Simulation summary

[r2SCAN meta-GGA] orthorhombic TiRh₂B₄ [Immm, no. 71] (remark: doubtful: it includes the strain energy of another functional's geometry): formation energy = -0.7 eV/atom
[r2SCAN meta-GGA] monoclinic NiB₂O₄ [C2/c, no. 15], udud magnetic order: magnetic moment = 0.0 μB/atom
[HSE06 hybrid DFT] orthorhombic La₂O₃ [Pnma, no. 62]: volume = 16 Å³/atom [observed: La2O3 (Ia-3): volume = 18.62 Å³/atom (diffraction)]
[AM05] trigonal Cd₄Zn₂S₃Te₃ [P3m1, no. 156] (remark: doubtful: the gap is so narrow that the bands may be inverted): electron effective mass = 0.09 m_e